cubic AuSb₂ (gold diantimonide) (space group #225) / r2SCAN+D3(BJ) (remark: doubtful) / mean magnitude of the group velocity on the Fermi surface: 11.27 10⁵ m/s
rock-salt EuS (space group Fm-3m), -1.6% uniaxial strain along [111] / TPSS / mean magnitude of the group velocity on the Fermi surface: 1.418 10⁵ m/s / largest atomic spin magnetic moment: 6.400 μB
Ag (space group Fm-3m) / optB86b-vdW / mean magnitude of the group velocity on the Fermi surface: 14.10 10⁵ m/s / G_H: 32.57 GPa / polycrystalline Young's modulus (Hill): 88.79 GPa / second-order elastic constant C11: 131.1 GPa / second-order elastic constant C12: 96.71 GPa / second-order elastic constant C44: 49.90 GPa [lab value: shear modulus 29 GPa (fcc), Young's modulus 75.8 GPa (298 K), C11 122.2 GPa, C12 93.67 GPa (fcc, single crystal, 300 K), C44 46.1 GPa (A1, single crystal, 298 K, adiabatic)]
D022 vanadium trialuminide / r²SCAN / mean magnitude of the group velocity on the Fermi surface: 2.250 10⁵ m/s / G_H: 111.4 GPa / polycrystalline Young's modulus (Hill): 261.0 GPa / second-order elastic constant C11: 246.0 GPa / second-order elastic constant C12: 101.5 GPa / second-order elastic constant C13: 52.18 GPa
α-titanium, +1.5% [11̄00] uniaxial strain / WC (remark: doubtful) / mean magnitude of the group velocity on the Fermi surface: 2.497 10⁵ m/s
cubic SiGe (space group #225), at the lattice parameters of SiSn / GGA-PBE (remark: doubtful) / mean magnitude of the group velocity on the Fermi surface: 13.09 10⁵ m/s
hexagonal HfN (hafnium nitride) (space group #194) / GGA-PBE (remark: doubtful) / mean magnitude of the group velocity on the Fermi surface: 4.951 10⁵ m/s
hexagonal ZrN (zirconium nitride) (space group #194), -1.5% (0001) biaxial strain / r²SCAN (remark: doubtful) / mean magnitude of the group velocity on the Fermi surface: 4.834 10⁵ m/s
PdTe2 (space group P-3m1), at 3 GPa / r²SCAN (remark: doubtful) / mean magnitude of the group velocity on the Fermi surface: 6.900 10⁵ m/s
Ti2SiGe (space group Pmmm) / PBE+SOC / mean magnitude of the group velocity on the Fermi surface: 3.944 10⁵ m/s
hcp cobalt (space group #194), -2% (0001) biaxial strain / GGA-PBE (remark: doubtful) / mean magnitude of the group velocity on the Fermi surface: 3.504 10⁵ m/s
trigonal TiMoN₂ (space group #164), pressure: 15 GPa / GGA-PBE (remark: doubtful) / mean magnitude of the group velocity on the Fermi surface: 3.653 10⁵ m/s